{"compound": "Hg5Cd11P32", "space_group": "P1", "method": "DFT-HSE06", "theoretical smallest direct gap [eV]": 2.23, "theoretical E_gap with SO coupling [eV]": 2.05}
{"compound": "NaTaN₂", "space_group": "Fd3̄m", "method": "DFT-r2SCAN", "theoretical smallest direct gap [eV]": 0.42}
{"compound": "Sc₂Si₂O₇", "space_group": "P4₁2₁2", "method": "DFT-HSE06", "theoretical smallest direct gap [eV]": 6.59}
{"compound": "TlGe3TaO9", "space_group": "P-6c2", "method": "DFT-HSE06", "theoretical smallest direct gap [eV]": 5.36}
{"compound": "CuI", "space_group": "Cmcm", "method": "HSE06+D3", "theoretical smallest direct gap [eV]": 2.97, "theoretical E_gap with SO coupling [eV]": 2.80, "density [g cm⁻³]": 5.79, "ΔE vs. competing phases [meV per atom]": 56, "experiment": "CuI (F-43m): band gap 2.95 eV (298 K), band gap 3.1 eV (approximate value); CuI (marshite, F-43m): density 5.63 g/cm³"}
{"compound": "NaNbO₃", "space_group": "P1̄", "method": "DFT-HSE06", "theoretical smallest direct gap [eV]": 5.16, "experiment": "NaNbO3 (Pbcm): smallest direct gap 4.45 eV (295 K, spectroscopic ellipsometry)"}
{"compound": "Mg₁₁Ga₁₈S₃₆", "space_group": "P1", "method": "DFT-r2SCAN", "theoretical smallest direct gap [eV]": 3.11, "theoretical E_gap with SO coupling [eV]": 3.08}
{"compound": "Li₂ZnOsO₆", "space_group": "R3", "method": "DFT-HSE06", "theoretical smallest direct gap [eV]": 2.26, "theoretical E_gap with SO coupling [eV]": 1.94}
{"compound": "PrAlO₃", "space_group": "I4/mcm", "method": "DFT-r2SCAN", "remark": "4f levels left out", "theoretical smallest direct gap [eV]": 3.69}
{"compound": "BaBi₄Ti₄O₁₅", "space_group": "Cc", "method": "DFT-HSE06", "theoretical smallest direct gap [eV]": 3.07, "experiment": "BaBi4Ti4O15 (orthorhombic Aurivillius, Cmc21): optical gap 3.2 eV (direct, UV-vis absorption)"}
{"compound": "Cs₂Li₆HfTe₆", "space_group": "R3̄", "method": "r²SCAN+rVV10", "theoretical smallest direct gap [eV]": 2.20}
{"compound": "WB₆O₁₂", "space_group": "R3̄", "method": "DFT-r2SCAN", "theoretical smallest direct gap [eV]": 3.90}
{"compound": "MgNiO₂", "space_group": "R3̄m", "method": "DFT-HSE06", "theoretical smallest direct gap [eV]": 5.24, "density [g cm⁻³]": 5.21, "ΔE vs. competing phases [meV per atom]": 11}
{"compound": "Mg₂As₂O₇", "space_group": "P2₁/c", "method": "DFT-HSE06", "theoretical smallest direct gap [eV]": 5.05, "theoretical E_gap with SO coupling [eV]": 4.95}
{"compound": "Gd₄VO₄Se₄", "space_group": "C2/m", "method": "DFT-HSE06", "theoretical smallest direct gap [eV]": 1.88, "theoretical E_gap with SO coupling [eV]": 1.79}
{"compound": "Sr₂CaO₃", "space_group": "P3̄m1", "method": "DFT-HSE06", "theoretical smallest direct gap [eV]": 5.07}
{"compound": "Bi3Ge5BPoO18", "space_group": "P1", "method": "r²SCANh", "theoretical smallest direct gap [eV]": 4.35, "density [g cm⁻³]": 6.30, "ΔE vs. competing phases [meV per atom]": 42}
{"compound": "RbY₂AsTe₂", "space_group": "P3̄m1", "method": "DFT-HSE06", "theoretical smallest direct gap [eV]": 2.04, "theoretical E_gap with SO coupling [eV]": 0.59}
{"compound": "CdAl₂GeAs₄", "space_group": "I4̄2m", "method": "r²SCAN+rVV10", "theoretical smallest direct gap [eV]": 1.41}
{"compound": "Se₂S₇", "space_group": "P3₁", "method": "DFT-HSE06", "theoretical smallest direct gap [eV]": 3.02}
{"compound": "SrO₃", "space_group": "Aea2", "method": "DFT-HSE06", "theoretical smallest direct gap [eV]": 4.48}
{"compound": "SrAg₂O₄", "space_group": "P4₂/mmc", "method": "DFT-HSE06", "theoretical smallest direct gap [eV]": 2.50}
{"compound": "LiMg₂CdAlS₅", "space_group": "Cc", "method": "DFT-HSE06", "theoretical smallest direct gap [eV]": 3.78}
{"compound": "In₅SnSb₃Te", "space_group": "P1", "method": "HSE06+D3", "theoretical smallest direct gap [eV]": 0.53, "density [g cm⁻³]": 5.81, "ΔE vs. competing phases [meV per atom]": 29}